We ran rVV10 on ZrPtS4 (space group P2/m, no. 10) (remark: doubtful) and found that its hole mass (harmonic mean over directions) is 0.607 m_e. We ran PW91 on ordered ScIn0.5Ga0.5S3 (space group R3, no. 146) (remark: doubtful: it includes the strain energy of another functional's geometry) and found that its energy of formation is -1.20 eV/atom. When Cu2MnZrF8 (space group I-4) is calculated with PBE+U, the net moment is 0.42 μB/atom. We ran PET-OMat-S (machine-learned potential) on BaTe3 (space group P-421m) (+2.4% uniaxial strain along [100], other dimensions held) (remark: without LO-TO splitting) and found that its top optical phonon is 137 cm-1. We ran HSE03 on skutterudite RhSb3 (on the lattice of CoSb3) and found that its calculated smallest direct gap is 0.377 eV. When WHfS2Se2 (space group P-6m2, no. 187) (on the lattice of WMoS2Se2) is calculated with PBE, the density of states within about 0.2 eV of the Fermi level is 0.321 states/eV per atom. We ran SevenNet-l3i5 (machine-learned potential) on MnPtS2 (space group P-3m1) (remark: not the ground state) and found that its energy of formation is -0.23 eV/atom. When ordered CoGe0.5Si0.5 (space group P2_1, no. 4) (-0.5% biaxial strain in the (001) plane) is calculated with SevenNet-0 (machine-learned potential), the energy relative to the unstrained cell is 0.461 meV/atom and the mean in-plane stress, positive in tension is -1.282 GPa. When Au5CuSn2 (space group Pmm2) is calculated with PBE (remark: doubtful: it relaxed to a cell whose proportions differ from the given one's by over 8%), the volume is 18.7 Å³/atom. When Pb2CGe (space group P63mc) (+1.2% uniaxial strain along [1-100]) is calculated with PBE, the density of states within about 0.2 eV of the Fermi level is 0.398 states/eV per atom, the energy relative to the unstrained cell is 0.474 meV/atom and the uniaxial stress, positive in tension is 0.541 GPa. When IrAu3N (space group Pm-3m) is calculated with revPBE, the volume is 16.2 Å³/atom. When unstrained TiCo2 (hexagonal, P63/mmc) is measured, a = 4.725, c = 15.401 Å. We ran PBEsol on MgNi2-type TiCo2 (+2% uniaxial strain along [0001]) and found that its lattice constant a is 4.618 Å, its lattice constant c is 15.41 Å, its density is 7.734 g/cm³, its mean distance to the nearest neighbour is 2.436 Å, its shortest distance from Ti to its first shell of neighbours is 2.701 Å and its longest distance from Ti to its first shell of neighbours is 2.885 Å. We ran r²SCAN on half-Heusler LiInGe and found that its energy of formation is -0.33 eV/atom. We ran GW (G₀W₀@PBE) on AlNbO4 (space group P2/c, no. 13) and found that its calculated smallest direct gap is 5.056 eV. When Ti2VCu3 (space group P3m1, no. 156) (at 15 GPa) is calculated with PBEsol, the density of states within about 0.2 eV of the Fermi level is 0.828 states/eV per atom. In the lab, AgNiO2 (P63/mmc) shows a = 2.937, c = 12.237 Å (powder). We ran PBEsol on 2H-AgNiO2 (space group P6_3/mmc, no. 194) and found that its density is 7.415 g/cm³, its mean distance to the nearest neighbour is 1.971 Å, its lattice constant a is 2.899 Å, its lattice constant c is 12.21 Å and its mean distance from the Ag site to its 2 nearest neighbours is 2.091 Å. We ran LDA on Sc2InGaO6 (space group R3) (remark: doubtful) and found that its hole mass (harmonic mean over directions) is 1.704 m_e. We ran PET-MAD-S 1.6+D3(BJ) (machine-learned potential) on Al3As2Sb (space group Imm2, no. 44) (+1.6% uniaxial strain along [100]) and found that its volume is 24.8 Å³/atom. When LaBiAl2O6 (space group R32) (+0.75% biaxial strain in the (0001) plane) is calculated with CHGNet 0.3.0+D3(BJ) (machine-learned potential), the energy relative to the unstrained cell is 1.317 meV/atom and the mean in-plane stress, positive in tension is 2.619 GPa. We ran r2SCAN+D3(BJ) on Cd2SnZnO4 (space group Pm, no. 6) (+2.4% biaxial strain in the (001) plane) and found that its energy relative to the unstrained cell is 5.902 meV/atom and its mean in-plane stress, positive in tension is 2.697 GPa. We ran PBE+D3(BJ) on AgBiSCl2 (space group Cmcm, no. 63) and found that its energy of formation is -0.73 eV/atom. When Gd2Rh2CdSn3 (space group Cmcm) is calculated with PBE+U, the net moment is 0.00 μB/atom. We ran LDA on IrTe2 (space group P-3m1, no. 164) (+3% biaxial strain in the (0001) plane) and found that its density of states within about 0.2 eV of the Fermi level is 0.628 states/eV per atom and its mean Fermi velocity is 5.468 10⁵ m/s. We ran r²SCAN on Cs2KInI6 (space group Fm-3m) (-1.2% biaxial strain in the (001) plane) and found that its mean electron mass is 0.36 m_e.